DFT results

[MACE-MPA-0 (machine-learned potential)] WC-type NbN: energy relative to the wurtzite structure = -314.6 meV/atom
[PET-OMat-S (machine-learned potential)] ordered Hf0.5Ti0.5N in P4/mmm, under uniaxial strain of +0.8% in the [110] direction: energy relative to the unstrained cell = 0.943 meV/atom, uniaxial stress, positive in tension = 3.498 GPa
[DFT-PBEsol] Ag-In-Sn compound Ag2InSn in P3m1, (0001) in-plane biaxial strain of +1.6%: volume = 21 Å³ per atom
[PET-OMat-S (machine-learned potential)] Sn3Ge2Si in Imm2: volume = 29 Å³ per atom
[DFT-PBEsol] Li-Au compound Li3Au in Fm-3m: volume = 15 Å³ per atom [experimental value: volume 15.64 Å³/atom (diffraction)]
[PET-OMat-S+D3(BJ) (machine-learned potential)] 1T-SnSe2, (0001) in-plane biaxial strain of -1%: volume = 25 Å³ per atom [experimental value: unstrained SnSe2 (P-3m1): volume 25.64 Å³/atom (diffraction)]
[DFT-PBEsol] bismuth telluride (Bi2Te3), sheet, εxx = +3%, other strain components zero, x ∥ shortest lattice vector: calculated band gap = 0.8 eV
[MACE-MPA-0 (machine-learned potential)] lanthanum aluminum niobium oxide (LaAlNb2O8) in Cm (remark: doubtful: it relaxed to a cell whose proportions differ from the given one's by over 8%): volume = 15 Å³ per atom